DFT results

Measurements on Cr2N (P-31m) find a bulk modulus of 275 GPa (powder, synchrotron X-ray diffraction in a diamond anvil cell).
Task: estimate the MACE-MPA-0 (machine-learned potential) result for beta-chromium heminitride in P$\bar{3}$1m.
Answer: bulk modulus K 265 GPa

Q: What does SevenNet-l3i5+D3(BJ) (machine-learned potential) give for KAlTe$_2$ in P4$_2$/m?
A: The isotropic shear modulus μ (Hill approximation) is 3.28 GPa, the VRH Young's modulus is 8.54 GPa, the total-energy difference E − E_C2/c is 84.07 meV/atom, the Poisson's ratio (Voigt–Reuss–Hill average) is 0.302, the longitudinal wave velocity of the polycrystalline aggregate is 1.988 km s⁻¹ and the polycrystalline shear wave velocity is 1.058 km s⁻¹.

Task: estimate the GGA-PBEsol result for Zn$_4$Sn$_2$S$_3$Se$_3$ in Cm (remark: without LO-TO splitting).
Answer: highest-frequency Γ mode without LO–TO splitting 348 cm-1

Task: estimate the GGA-PBEsol result for PtPdIr$_6$Si$_4$ in Pm.
Answer: mean atomic volume 13.5 Å³/atom

Q: What does GGA-PBEsol give for defect chalcopyrite manganese selenogallate (uniaxial strain ∥ [001]: +0.5%)?
A: The absorption edge at α = 10 μm⁻¹ is 2.222 eV, the optical reflectivity at a wavelength of 589 nm is 32.93 %, the refractive index at 589 nm is 3.672, the Im(ñ) at 589 nm is 0.266, the refractive index at 193 nm is 1.860 and the Im(ñ) at 193 nm is 1.999.

Q: What does MACE-MPA-0 (machine-learned potential) give for WPt$_7$ in I4/mmm?
A: The bulk modulus K is 269 GPa.

Q: What does HSE give for ScO$_2$ (scandium dioxide) in Fm$\bar{3}$m?
A: The mean atomic volume is 10.7 Å³/atom.

Task: estimate the AM05 result for C$_4$Br$_2$F$_6$Te in C2/c (at the lattice parameters of C$_4$Cl$_2$F$_6$Te).
Answer: m$_e$* 3.19 m_e

Q: What does SevenNet-l3i5 (machine-learned potential) give for Hf$_4$MgC$_2$As in P$\bar{6}$m2?
A: The mean atomic volume is 17.2 Å³/atom.

Q: What does GGA-PBEsol give for DyGaH4F2 in I4/mmm?
A: The magnetization M is 0.61 μB per atom.

Task: estimate the GGA-PBEsol result for La4Ni3O8 in I4/mmm (remark: doubtful: two programs disagree under PBEsol).
Answer: density of electronic states g(E) within roughly 0.4 eV on either side of the Fermi level 0.338 states/eV per atom

Q: What does GGA-PBEsol give for AuNiGa2 in P3m1?
A: The density of electronic states g(E) within roughly 0.2 eV on either side of the Fermi level is 0.427 states/eV per atom.

Q: What does SevenNet-0 (machine-learned potential) give for CoRh$_2$Se$_4$ in C2/m ([001]–[010] shear strain: +1.8%)?
A: The elastic strain energy is 0.498 meV/atom and the stress in shear is 0.495 GPa.

Task: estimate the GGA-PBEsol result for Cr$_2$Cu$_2$SbS$_6$ in C2/m (magnetic ordering: UUD).
Answer: mean distance to the closest neighbouring atom 2.232 Å

Task: estimate the SevenNet-l3i5 (machine-learned potential) result for Y$_2$STeH$_2$ in P$\bar{3}$m1.
Answer: mean atomic volume 17.6 Å³/atom

Q: What does GGA-PBEsol give for Mg4SnSe2Te3 in R3m?
A: The mean atomic volume is 24.6 Å³/atom.

Q: What does HSE give for ScAl$_2$Ga$_2$N$_5$ in I$\bar{4}$m2 ((001) biaxial strain, ε = +0.5%)?
A: The calculated bandgap energy is 3.71 eV.

Q: What does SevenNet-0 (machine-learned potential) give for Co$_4$SiGe in Pmn2$_1$?
A: The bulk modulus K is 177 GPa.

Q: What does PET-MAD-S 1.6 (machine-learned potential) give for BaCaZn$_2$Sn$_2$ in Imm2 (P = 1 GPa)?
A: The mean atomic volume is 28.0 Å³/atom.

Q: What does GGA-PBEsol give for Co$_2$Pt$_7$ in Fmmm?
A: The bulk modulus K is 271 GPa.

Task: estimate the r²SCAN result for Li2CaPbCl6 in R3 (-1.5% uniaxial strain along [0001]).
Answer: elastic strain energy 0.536 meV/atom and uniaxial stress (tension positive) -0.377 GPa

Task: estimate the PBEsol+SOC result for PuSn3 in Pm-3m (remark: not the ground state).
Answer: magnetization M 1.19 μB per atom

Task: estimate the rev-vdW-DF2 result for W$_2$CrSe$_4$Te$_2$ in P3m1 (P = 2 GPa).
Answer: mean atomic volume 21.3 Å³/atom

Q: What does GGA-PBEsol give for FeCo$_4$Sn in C2/m?
A: The mean atomic volume is 11.9 Å³/atom.

Task: estimate the HSE result for SrPdIn3Ga in Cm (-1% uniaxial strain along [010]).
Answer: mean atomic volume 23.5 Å³/atom

Q: What does GGA-PBEsol give for WMo$_4$Si$_3$ in I4/mcm ([100]–[001] shear strain: +0.75%)?
A: The density of electronic states g(E) within roughly 0.4 eV on either side of the Fermi level is 0.660 states/eV per atom, the elastic strain energy is 0.269 meV/atom and the stress in shear is 0.824 GPa.

Measurements on WF5 (C2/m) find a = 9.644, b = 14.321, c = 5.249 Å (293 K, powder XRD, on the paper's own axes).
Task: estimate the rev-vdW-DF2 result for WF$_5$ (tungsten(V) fluoride) in C2/m.
Answer: mass density 5.582 g/cm³, mean distance to the closest neighbouring atom 1.895 Å, cell length a 9.450 Å, length of lattice vector b 14.24 Å, c 4.984 Å and angle β between the conventional lattice vectors a and c 98.32 degrees

Q: What does GGA-PBEsol give for Co$_3$In$_2$B$_2$ in Cmmm?
A: The density of electronic states g(E) within roughly 0.2 eV on either side of the Fermi level is 0.642 states/eV per atom, the spin polarization near E$_F$ is -2.15 %, the isotropic shear modulus μ (Hill approximation) is 62.88 GPa, the VRH Young's modulus is 168.3 GPa, the highest spin magnetic moment among all atomic sites is 0.075 μB and the Poisson's ratio (Voigt–Reuss–Hill average) is 0.338.

Task: estimate the B3PW91 result for C$_2$H$_5$Cl in P2$_1$/c.
Answer: calculated bandgap energy 7.60 eV

Task: estimate the GGA-PBEsol result for HfTiZr4Si4 in P4/m (-2% biaxial strain in the (001) plane).
Answer: density of electronic states g(E) within roughly 0.2 eV on either side of the Fermi level 0.890 states/eV per atom, elastic strain energy 12.25 meV/atom and mean in-plane normal stress in the tension-positive convention -5.731 GPa

Task: estimate the r2SCAN+D3(BJ) result for In$_4$Ga$_2$Te$_3$Se$_3$ in P3m1 (P = 8 GPa).
Answer: calculated direct band gap 1.080 eV

Task: estimate the r²SCAN result for Ti$_4$VIn$_3$ in I4/mmm (uniaxial strain ∥ [100]: +3%, transverse dimensions constant).
Answer: mean distance to the closest neighbouring atom 2.809 Å, shortest Ti–neighbor distance in the first coordination shell 2.778 Å and longest Ti–neighbour distance in the first coordination sphere 3.290 Å